Simulation summary

AM05 run on half-Heusler HfNiSn [F-43m] finished: a-axis length = 6.033 Å [measured: a = 6.08 Å (half-Heusler, synchrotron powder XRD)]
BLYP run on ScRh3 [Pm-3m] finished: a-axis length = 3.989 Å [measured: a = 3.903 Å (polycrystal)]
BLYP run on TmNi2B2C [I4/mmm] finished: a-axis length = 3.543 Å, c lattice constant = 10.594 Å [measured: a = 3.494, c = 10.613 Å (298 K)]
AM05 run on NiCO3 [R-3c] finished: a-axis length = 4.577 Å, c lattice constant = 14.603 Å [measured: a = 4.598, c = 14.723 Å (calcite type, 299 K, X-ray diffraction)]
vdW-DF-cx run on B2 NiGa [Pm3̄m] finished: a-axis length = 2.883 Å [measured: a = 2.88 Å (CsCl type)]
revPBE run on C14 ScFe₂ [P6₃/mmc] finished: a-axis length = 4.962 Å, c lattice constant = 8.129 Å [measured: a = 4.953, c = 8.093 Å (C14 MgZn2 type, polycrystal, X-ray diffraction)]
DFT-r2SCAN run on BaSi2O5 [Pnma] finished: a-axis length = 13.560 Å, b = 7.699 Å, c lattice constant = 4.632 Å [measured: a = 13.538, b = 7.696, c = 4.636 Å (powder XRD, on the paper's own axes)]
MS2 run on CsCl-type YMg finished: a-axis length = 3.787 Å [measured: a = 3.76 Å (CsCl type)]
PBE+D3 run on BeAl6O10 [P21/c] finished: a-axis length = 8.953 Å, b = 13.870 Å, c lattice constant = 9.586 Å, β = 90.03 degrees
PBE0 run on Nowotny–Juza LiZnN finished: a-axis length = 4.866 Å [measured: a = 4.89 Å (C1 type, ordered)]
r²SCAN+D4 run on Ba₃Gd₂P₄S₁₆ [Pbcn] finished: a-axis length = 19.175 Å, b = 10.295 Å, c lattice constant = 12.684 Å [measured: a = 19.127, b = 10.28, c = 12.648 Å (293 K, diffraction, on the paper's own axes)]
r²SCANh run on La2MgTiO6 [P21/c] finished: a-axis length = 5.547 Å, b = 5.575 Å, c lattice constant = 9.604 Å, β = 125.20 degrees [measured: a = 5.564 Å (powder XRD, on the paper's own axes)]
HSEsol run on Au₂HfAl [Fm3̄m] finished: a-axis length = 6.531 Å [measured: a = 6.55 Å (Cu2AlMn type, from two-phase alloy of this nominal composition, X-ray powder diffraction)]
SCAN run on HoMnO₃ [P6₃cm] finished: a-axis length = 6.057 Å, c lattice constant = 11.397 Å [measured: a = 6.134, c = 11.406 Å (hexagonal, polycrystal, 298 K, X-ray diffraction)]
DFT-r2SCAN run on hexagonal YSi₂ finished: a-axis length = 4.066 Å, c lattice constant = 4.002 Å [measured: a = 3.85, c = 4.14 Å (diffraction)]
DFT-PBE run on Cu2SnS3 [Cc] finished: a-axis length = 6.711 Å, b = 11.621 Å, c lattice constant = 6.739 Å, β = 109.68 degrees [measured: a = 6.66, b = 11.54, c = 6.66 Å (powder, XRD, on the paper's own axes)]
DFT-r2SCAN run on L12 PdCu₃ finished: a-axis length = 3.678 Å [measured: a = 3.65 Å (L1_2)]
revPBE run on wolframite-type MgMoO4 [P2/c] finished: a-axis length = 4.780 Å, b = 5.842 Å, c lattice constant = 4.959 Å, β = 90.22 degrees
revTPSS run on In₆S₇ [P2₁/m] finished: a-axis length = 9.107 Å, b = 3.894 Å, c lattice constant = 17.202 Å, β = 101.69 degrees [measured: a = 9.088 Å (on the paper's own axes)]
RPBE run on tolbachite (CuCl2) [C2/m] finished: a-axis length = 11.819 Å, b = 3.342 Å, c lattice constant = 9.152 Å, β = 139.73 degrees [measured: a = 6.897, b = 3.296, c = 6.816 Å (monoclinic layered, 293 K, x-ray powder diffraction, on the paper's own axes)]
r²SCAN+D3 run on AlAs finished: a-axis length = 5.653 Å [measured: a = 5.661 Å (zincblende, 298 K)]
DFT-PBEsol run on orthorhombic NiSi [Pnma] finished: a-axis length = 5.099 Å, b = 3.359 Å, c lattice constant = 5.513 Å [measured: a = 5.175, b = 3.332, c = 5.609 Å (diffraction, on the paper's own axes)]
DFT-PBEsol run on alpha-KLuW₂O₈ finished: a-axis length = 10.630 Å, b = 10.245 Å, c lattice constant = 7.441 Å, β = 130.91 degrees [measured: a = 10.576, b = 10.214, c = 7.487 Å (single crystal, single-crystal X-ray diffraction, on the paper's own axes)]
revTPSS run on NaBaP₃O₉ [P2₁2₁2₁] finished: a-axis length = 5.864 Å, b = 11.156 Å, c lattice constant = 12.410 Å [measured: a = 5.785, b = 11.055, c = 12.278 Å (diffraction, on the paper's own axes)]
DFT-PBEsol run on Lu₅In₃ [P6₃/mcm] finished: a-axis length = 8.746 Å, c lattice constant = 6.271 Å
BEEF-vdW run on vulcanite CuTe [Pmmn] finished: a-axis length = 3.269 Å, b = 4.074 Å, c lattice constant = 7.389 Å [measured: a = 3.154, b = 4.093, c = 6.962 Å (vulcanite, orthorhombic Pmmn, on the paper's own axes)]
HSE06+D3 run on AgNbO₃ [Pbcm] finished: a-axis length = 5.517 Å, b = 5.581 Å, c lattice constant = 15.452 Å [measured: a = 5.547, b = 5.604, c = 15.642 Å (polycrystal, 295 K, on the paper's own axes)]
BLYP run on alpha-BeH₂ [Ibam] finished: a-axis length = 4.389 Å, b = 9.311 Å, c lattice constant = 7.760 Å [measured: a = 4.16, b = 9.082, c = 7.707 Å (diffraction, on the paper's own axes)]
HSEsol run on L12 ScAl₃ finished: a-axis length = 4.067 Å [measured: a = 4.106 Å (L12)]
optB86b-vdW run on Cd3As2 [I41/acd] finished: a-axis length = 12.714 Å, c lattice constant = 25.651 Å [measured: a = 12.67, c = 25.48 Å (α, body-centered tetragonal, single crystal, X-ray Weissenberg photographs)]
optB88-vdW run on cubic perovskite BaIrO₃ finished: a-axis length = 4.053 Å [measured: a = 4.101 Å (diffraction)]
revPBE+D3 run on Rb₄Ge(P₂S₆)₂ [C2/c] finished: a-axis length = 12.100 Å, b = 7.923 Å, c lattice constant = 23.542 Å, β = 99.97 degrees